{"formula": "Pd2AgY3Si2Ge", "sg": "Amm2, no. 38", "xc": "LAK", "DOS within ~0.4 eV of E_F [states/eV per atom]": 0.472}
{"formula": "Cu5Si2S7", "sg": "P1, no. 1", "case": "Cd at the Cu position (site 3 of 3), 1/10 substitution", "xc": "DFT-r2SCAN", "DOS within ~0.4 eV of E_F [states/eV per atom]": 0.371}
{"formula": "Zr3N2(11-20) slab", "sg": "R3m, no. 160", "case": "6.4-Å-thick slab", "xc": "DFT (LDA)", "remark": "doubtful: it includes the strain energy of another functional's geometry", "γ_surf [J/m²]": 2.47}
{"formula": "Ta2Ir2Au", "sg": "P4/mbm", "xc": "DFT-PBEsol", "elastic stiffness c33 [GPa]": 410.4, "elastic stiffness c44 [GPa]": 95.32, "isotropic Poisson ratio (VRH)": 0.371}
{"formula": "CdCa2I6", "sg": "P-31m, no. 162", "case": "2D form, layer number N = 1", "xc": "rVV10", "electron affinity χ [eV]": 4.01}
{"formula": "Cr2Ti", "sg": "Fd-3m, no. 227", "case": "vanadium at the Cr position, 1/16 substitution", "xc": "DFT-PBEsol", "ΔE_sub [eV]": 0.13}
{"formula": "Cu2Al3", "sg": "P-3m1", "case": "Sn substituting for Cu, 1 in 12", "xc": "MGGAC", "DOS within ~0.4 eV of E_F [states/eV per atom]": 0.241}
{"formula": "Ga3MnBa", "sg": "P4/mmm, no. 123", "xc": "DFT-PBEsol", "largest local magnetic moment (spin contribution) [μB]": 0.862}
{"formula": "Sc5Si3", "sg": "P63/mcm, no. 193", "case": "Bi at the Sc position (8-fold site), 3.33% Bi doping", "xc": "DFT-HSE06", "DOS within ~0.4 eV of E_F [states/eV per atom]": 0.438}
{"formula": "PtSrO3(110) slab", "sg": "Cmcm, no. 63", "case": "12.2-Å-thick slab", "xc": "DFT-r2SCAN", "electron affinity χ [eV]": 4.15}
{"formula": "MnTi2F9", "sg": "P-3m1, no. 164", "case": "O at the F position (next to 1 Mn and 1 Ti), 1/27 substitution", "xc": "DFT-r2SCAN", "lattice parameter along the a axis [Å]": 5.547, "unit-cell edge length c [Å]": 6.865, "average distance from the dopant site to its 2 nearest neighbors [Å]": 1.825, "change in average atomic volume [%]": -0.650}
{"formula": "corundum-type Ti2O3", "sg": "R-3c", "xc": "LDA (VWN)", "DOS within ~0.4 eV of E_F [states/eV per atom]": 0.599}
{"formula": "Hf2Zr2TaNb3Sn4", "sg": "C2", "xc": "DFT-PBEsol", "DOS within ~0.4 eV of E_F [states/eV per atom]": 0.582, "ω_max(Γ) of the simulation cell [1/cm]": 253.2}
{"formula": "GaIn3PSb3(010) slab", "sg": "Cm, no. 8", "case": "6.6-Å-thick slab", "xc": "DFT-HSE06", "computed E_gap [eV]": 0.77}
{"formula": "MoWC2", "sg": "Imm2, no. 44", "case": "Se at the C position (next to 4 Mo and 2 W), 1/16 substitution", "xc": "SOGGA", "DOS within ~0.4 eV of E_F [states/eV per atom]": 0.188}
{"formula": "AuCsTe2Se(001) slab", "sg": "C2/c, no. 15", "case": "11.4-Å-thick slab", "xc": "DFT (LDA)", "computed E_gap [eV]": 0.94}
{"formula": "Hg2Au5Pd2", "sg": "C2/m, no. 12", "xc": "PET-OMAD-S (machine-learned potential)", "bulk modulus K [GPa]": 151}
{"formula": "Si2C(110) slab", "sg": "P2/m, no. 10", "case": "7.7-Å-thick slab", "xc": "DFT-r2SCAN", "mean nearest-neighbour distance [Å]": 1.869, "slab thickness d between the centres of the outermost atoms [Å]": 6.276, "minimum distance between any two atoms [Å]": 1.391}
{"formula": "Co3V2", "sg": "P21/m, no. 11", "xc": "DFT-r2SCAN", "DOS within ~0.4 eV of E_F [states/eV per atom]": 1.128}
{"formula": "NaCl-type CdS", "observed": "CdS (P63mc): shear modulus = 15 GPa, Poisson's ratio = 0.364 (isotropic average of measured elastic constants); CdS (hexagonal, P63mc): Young's modulus = 42 GPa (293 K, polycrystal average from single-crystal data)", "xc": "DFT-PBEsol", "shear modulus (VRH average) [GPa]": 38.47, "Young's modulus E in the Hill approximation [GPa]": 100.2, "elastic stiffness c11 [GPa]": 144.0, "elastic stiffness c12 [GPa]": 54.32, "elastic stiffness c44 [GPa]": 34.71, "isotropic Poisson ratio (VRH)": 0.302}
{"formula": "GaIn2La3", "sg": "P-3m1, no. 164", "xc": "DFT-r2SCAN", "formation energy [eV per atom]": -0.62}
{"formula": "AlTa6Ti8", "sg": "R-3, no. 148", "xc": "PET-MAD-S 1.6 (machine-learned potential)", "bulk modulus K [GPa]": 128}
{"formula": "LaYTl2S4", "sg": "P2/m", "case": "neutral La-on-Tl antisite (site 1 of 2), 32-atom cell", "xc": "DFT-PBEsol", "remark": "doubtful", "total spin magnetic moment of the cell [μB]": 0.315, "largest local magnetic moment (spin contribution) [μB]": 0.043}
{"formula": "W2Al5", "sg": "P4/mbm", "case": "(100) surface, 13.7 Å film", "xc": "vdW-DF-cx", "workfunction [eV]": 4.31}